Computed values

formula; symmetry; system; measured; theory; result
TiRh₂CuAl₈; Cmmm, no. 65; -1.5% uniaxial deformation along [001]; -; PBE; "a-axis lattice constant 5.489 Å; b lattice parameter 8.865 Å; c 8.684 Å; density ρ 4.190 g/cm3; average nearest-neighbor distance 2.574 Å; shortest Rh–neighbor distance in the first coordination shell 2.547 Å"
Pb₂SrCl₆; I4/mmm, no. 139; -; -; PBE; atomic volume 34.5 A^3/atom
B₃P₂As; Cm, no. 8; -; -; HSE06@PBE; calculated E_gap 1.75 eV
NiCu; Cmmm; -; -; PBEsol; Fermi velocity averaged over the Fermi surface 3.339 10⁵ m/s
GeSi4C5; Cm; +3% uniaxial strain along [010]; -; PBE; "distance from Si to its farthest first-shell neighbor 1.934 Å; average Poisson strain -0.452 %"
GaAlAsSb; P3m1, no. 156; +1.2% uniaxial deformation along [11̄00]; -; PBE; "a-axis lattice constant 4.266 Å; c 6.956 Å; density ρ 4.480 g/cm3; average nearest-neighbor distance 2.551 Å; shortest As–neighbor distance in the first coordination shell 2.497 Å; distance from As to its farthest first-shell neighbor 2.585 Å"
Sn₂GePb; P3m1, no. 156; -; -; PET-OMAD-S (machine-learned potential); "single-crystal elastic constant C44 11.04 GPa; isotropic Poisson ratio (VRH) 0.342; polycrystalline longitudinal sound velocity 3.022 km/s; polycrystalline shear wave velocity 1.480 km/s; elastic Debye temperature θ_D 154.2 K"
ZrSi₃C₄; P3m1, no. 156; -; -; PBE; calculated E_gap 0.73 eV
Sr4Hf3O10; I4/mmm; -; -; SevenNet-0 (machine-learned potential); atomic volume 14.7 A^3/atom
PtSSe; -; sheet, +0.8% biaxial strain in its plane; -; PBE; calculated E_gap 1.50 eV
NiCuAl; P3m1, no. 156; -; -; PBE; atomic volume 12.6 A^3/atom
ScPb₂SbO₆; P4/mmm, no. 123; -3% uniaxial deformation along [110]; -; PBEsol; atomic volume 13.1 A^3/atom
TaIr₃; Pm3̄m, no. 221; lattice parameters set to FeIr₃ values; -; optB88-vdW; "N(E) within ~0.2 eV of E_F 0.333 states/eV per atom; Fermi velocity averaged over the Fermi surface 6.597 10⁵ m/s; Voigt–Reuss–Hill shear modulus 259.8 GPa; Hill Young's modulus E_H 656.2 GPa; single-crystal elastic constant C11 712.4 GPa; single-crystal elastic constant C12 335.7 GPa"
Na₂TaNbO₆; P4/m, no. 83; +3% equibiaxial strain in (001), other strain components zero; -; AM05; calculated minimum direct band gap 1.763 eV
MnSiN2; Pna21; +1% biaxial strain in the (010) plane, other dimensions held; -; LAK; net magnetization 0.00 μB per atom
SiO₂; Cc, no. 9; +3% uniaxial deformation along [010]; unstrained SiO2 (amorphous, fused silica): band gap 9.0 eV (298 K); HSE06; calculated E_gap 7.22 eV
Co₂P; Fm3̄m, no. 225; -; Co2P (Pnma): formation enthalpy -196 kJ/mol (298 K); r2SCAN; E_f -0.49 eV atom⁻¹
rocksalt InN; Fm3̄m, no. 225; -; bulk modulus 170 GPa; r2SCAN; bulk modulus B_0 186 GPa
Ta2VMoP4; Pm; -; -; PET-OMat-S (machine-learned potential); "Voigt–Reuss–Hill shear modulus 95.62 GPa; Hill Young's modulus E_H 240.3 GPa; isotropic Poisson ratio (VRH) 0.257; polycrystalline longitudinal sound velocity 5.812 km/s; polycrystalline shear wave velocity 3.326 km/s; elastic Debye temperature θ_D 444.2 K"
NiAs-type CrSb; P6₃/mmc, no. 194; 7.5 GPa; -; LDA; relative change in volume ΔV/V_0 -5.845 %
Ga2TeSe; P3m1; P3m1 order with 17% unlike pairs; -; PBE+D3(BJ); E_f -0.42 eV atom⁻¹
NaLiIr2O4; P2/m; -; -; GW (G0W0 from PBE); calculated E_gap 2.59 eV
BaBiO₂Cl; Cmcm, no. 63; +1% (001) biaxial strain; -; PET-OMat-S (machine-learned potential); lowest zone-centre optic mode frequency (negative when imaginary) 54.62 1/cm
InGaSbAs; R3m, no. 160; -; -; r2SCAN; atomic volume 28.9 A^3/atom